1. W3MoO12 [I4mm], -1.6% uniaxial strain along [110]: r2SCAN mean transverse strain 0.601 %
2. hafnium tin oxide (HfSnO₄) [Cmmm, no. 65]: PBEsol volume 12 Å³ per atom
3. Ba₂CuO₂Cl [R3̄m, no. 166], -1% (0001) biaxial strain: PET-OMat-S (machine-learned potential) volume 26 Å³ per atom [measured: unstrained Ba2CuO2Cl (R-3m): volume 24.99 Å³/atom (diffraction)]
4. Ti-W-Co compound TiWCo₄ [F4̄3m, no. 216]: MACE-MPA-0 (machine-learned potential) volume 12 Å³ per atom
5. Na3Li3Sb2 [P3m1], on the lattice of Na3Li3As2: revPBE mean electron effective mass 0.35 electron masses
6. Ga₂NP [R3m, no. 160], uniaxially strained by -0.8% along [0001]: LDA volume 15 Å³ per atom
7. Heusler MnCo₂Si [Fm3̄m, no. 225], cell parameters taken from MnCo₂Ge: PBE density of states within about 0.2 eV of the Fermi level 0.328 states/eV per atom, mean Fermi velocity 4.956 10⁵ m/s, spin polarisation near the Fermi level 99.15 %, largest spin moment on one atom 3.055 μB, Drude plasma energy (mean over directions) 4.422 eV, resistivity times mean free path, ρλ (mean over directions) 13.42 10⁻¹⁶ Ω m² [measured: unstrained MnCo2Si (Heusler, Fm-3m): ordered moment 3.57 μB (for Mn)]
8. rubidium tetrachloroplatinate(II) [P4/mmm, no. 123]: PET-OMAD-S (machine-learned potential) volume 32 Å³ per atom
9. PbSi3C4 [Pmm2]: GFN1-xTB (tight binding) (remark: without LO-TO splitting) highest zone-center phonon frequency 808 cm⁻¹
10. tantalum tungsten molybdenum carbide (TaWMo₂C₄) [P6̄m2, no. 187]: WC calculated band gap 0.0 eV
11. Sc3Y3AlN7 [Cm]: PET-MAD-S 1.6 (machine-learned potential) formation energy -1.9 eV per atom
12. zirconium tantalum titanium selenide (Zr₂Ta₂TiSe₁₀) [P3m1, no. 156]: rev-vdW-DF2 density of states within about 0.4 eV of the Fermi level 0.383 states/eV per atom
13. scandium indium nitride (Sc₂InN₃) [I4/mmm, no. 139], uniaxially strained by +0.75% along [110]: GLLB-SC calculated band gap 2.0 eV
14. silver copper oxide (AgCu₇O₄) [R3̄m, no. 166]: HSE06+D3(BJ) calculated smallest direct gap 1.944 eV
15. lead(II) zirconate [P4mm, no. 99], -0.75% (001) biaxial strain: PBEsol strain normal to the (001) plane 0.878 %
16. KLiHI [P4mm, no. 99]: PBE+D3(BJ) (remark: doubtful) hole mass (harmonic mean over directions) 0.628 m_e